compound, space group, system, lab value, theory, remark, result
Hf1 Se2 Sn1 Te2, "C2/m, no. 12", -1% biaxial strain parallel to (100), -, HSE12+SOC, -, calculated electronic band gap 0.00 eV
Al3 Ni2 Sr1, "P6/mmm, no. 191", -, -, PBEsol, -, formation energy from the elements -0.40 eV atom⁻¹
Mo1 W3, "Pm3̄n, no. 223", -, -, PET-OMAD-S (machine-learned potential), -, VRH shear modulus G 128.1 GPa; polycrystalline Young's modulus (Hill) 335.7 GPa; elastic tensor component C11 535.0 GPa; elastic tensor component C12 173.7 GPa; elastic tensor component C44 101.5 GPa; Voigt-Reuss-Hill Poisson ratio ν_VRH 0.310
SrCaS2, P4/mmm, -1.5% biaxial strain in the (001) plane, -, WC, -, "calculated direct gap Eg,dir 2.188 eV"
NbCu, Cmcm, -, -, r2SCAN, -, resistivity ρ at 300 K 29.5 μΩ cm
Ge1 Hf1 Ir1 Li1, "F4̄3m, no. 216", -, -, r2SCAN, -, a-axis length 6.219 angstrom; mass per unit volume 12.43 g cm⁻³; nearest-neighbor distance averaged over all atoms 2.693 angstrom; shortest bond length from Ir to its first coordination sphere 2.693 angstrom; maximum distance from Ir to its first-shell neighbors 2.693 angstrom
Ir1 Mo1 Nb1 Ru1, "Pmmm, no. 47", -, -, r2SCAN, -, D(E) averaged from about 0.2 eV below to about 0.2 eV above EF 0.977 states/eV per atom; avg. Fermi velocity vF 5.447 10⁵ m/s
Ag2CdThTe4, P2/m, -, -, MS0, doubtful: it includes the strain energy of another functional's geometry, formation energy from the elements -0.45 eV atom⁻¹
Ca4 O5 Zn1, "I4, no. 79", -, -, PBEsol, -, formation energy from the elements -2.67 eV atom⁻¹
NaSrCdBi, F-43m, -, -, HSE06, doubtful: the gap is so narrow that the bands may be crossed or inverted, "calculated direct gap Eg,dir 0.101 eV"
Cu1 Pt1 Ti1, "P6₃/mmc, no. 194", in the TiIrPt lattice, -, r2SCAN, -, calculated electronic band gap 0.00 eV
C1 In2 Sc4, "I4/mmm, no. 139", -, -, LDA, doubtful: it includes the strain energy of another functional's geometry, formation energy from the elements -0.48 eV atom⁻¹
tetragonal diplatinum silicide, -, +2.4% biaxial strain parallel to (100), unstrained Pt2Si (I4/mmm): volume 15.49 Å³/atom (diffraction), r2SCAN, -, cell volume per atom 15.7 Å^3/atom
Al4 P3 Sc1 Se3, "Pmm2, no. 25", -, -, SCAN+rVV10, -, average electron effective mass 0.58 m₀
L21 HfAu₂In, -, -, volume 17.28 Å³/atom (diffraction), SCAN, -, cell volume per atom 18.7 Å^3/atom
Ge1 Pd2 Y2, "Immm, no. 71", -, -, r2SCAN, -, cell volume per atom 20.5 Å^3/atom
Li2 Na2 O4 Ti1, "C2/m, no. 12", in the Na₂Li₂HfO₄ lattice, -, RS-DDH+SOC, -, calculated electronic band gap 5.37 eV
Ge2 Pb1 Te3, "Cm, no. 8", -2% biaxial strain parallel to (001), -, r2SCAN, without LO-TO splitting, highest Γ-point phonon frequency 151 cm⁻¹
CsYSSe, R3m, -, -, MS-B86bl, -, cell volume per atom 31.9 Å^3/atom
InGaB3P5, Cm, -, -, r2SCAN, -, mass per unit volume 3.974 g cm⁻³; nearest-neighbor distance averaged over all atoms 2.087 angstrom; a-axis length 18.22 angstrom; b-axis length 3.468 angstrom; lattice parameter c 5.123 angstrom; β angle of the conventional unit cell 106.3 °
Al1 S4 W1, "Cmmm, no. 65", -, -, HSE06, -, formation energy from the elements -0.56 eV atom⁻¹
O8 Si3 Sn1, "Pmmm, no. 47", -, -, r2SCAN+rVV10, -, cell volume per atom 8.8 Å^3/atom
Ni5 Pt1, "P6̄m2, no. 187", -, -, HSE06, doubtful: the cell isn't fully relaxed, magnetization M 0.98 Bohr magnetons per atom
CsRb3H4Se4, P1, -, -, r2SCAN, -, average electron effective mass 0.37 m₀